[HSE06] O56TaV15Zr8 in R3: calculated E_gap = 4.06 eV
[r2SCANh] Ge5O24TiZn12 in P1: calculated E_gap = 3.87 eV
[G0W0 with spin-orbit coupling] CdCsLaSe3 in Cmcm: calculated E_gap = 3.36 eV
[DD-RSH-CAM with spin-orbit coupling] Ba4Nb2O12W in R3m: calculated E_gap = 5.16 eV
[HSE06] GaHgSbTe in R3m: calculated E_gap = 0.15 eV
[r²SCAN] X2-lutetium monosilicate in C2/c: calculated E_gap = 5.02 eV; vs lab value: optical gap = 6.6 eV (8 K)
[HSE06] α-samarium sesquisulfide (remark: 4f levels left out): calculated E_gap = 1.31 eV; vs lab value: band gap = 1.71 eV (orthorhombic)
[an optimally tuned hybrid with spin-orbit coupling] Ag2O3 (silver sesquioxide) in Fdd2: calculated E_gap = 1.23 eV
[r2SCAN+rVV10] Na3SbTe3 in P213: calculated E_gap = 1.74 eV
[HSE06] Cu2CdSiSe2S2 in C2: calculated E_gap = 1.91 eV
[HSE06] Lu2O5Ti in Cmcm: calculated E_gap = 4.81 eV
[G0W0 with spin-orbit coupling] Hg2SiTe4 in I-4: calculated E_gap = 1.14 eV
[HSE06 with spin-orbit coupling] ordered Cd0.6Zn0.4Te0.2Se0.8 in Imm2: calculated E_gap = 1.20 eV
[HSE06] YVO4 in I41/amd: calculated E_gap = 4.49 eV; vs lab value: band gap = 3.8 eV (zircon, single crystal, optical absorption and reflectance)
[r2SCANh] Hg7CdZn8S16 in P1: calculated E_gap = 1.50 eV
[HSE06] α-silver gallate: calculated E_gap = 2.05 eV; vs lab value: band gap = 2.4 eV (α)